First-principles data

compound	symmetry	case	functional	remark	volume [Å³ per atom]	experiment
K2CrSe2	Ibam	-	hybrid DFT (HSE06)	not the ground state; doubtful: it relaxed to a cell whose proportions differ from the given one's by over 8%	31.5	-
AuSbAs	P2_13	-	SOGGA	-	21.9	-
Os2Sb2TeS	P-1	-3.6% uniaxial strain parallel to [010]	DFT-PBEsol	-	19.9	-
Hf3Nb3Ru4Ir2	P4/mmm	-	DFT (r2SCAN)	-	16.5	-
TiIrCoAl	F-43m	-	DFT (r2SCAN)	-	13.5	-
C14H12N2O4	P-1	(001) plane strained biaxially by -0.8%	r2SCAN+rVV10	-	9.0	unstrained C14H12N2O4 (P-1): volume = 9.58 Å³/atom (150 K, diffraction)
Y3ScGa2Se6	Cm	(100) plane strained biaxially by -0.8%	hybrid DFT (HSE06)	-	24.0	-
rutile VO2	-	-	DFT (r2SCAN)	-	9.8	volume = 9.77 Å³/atom (diffraction)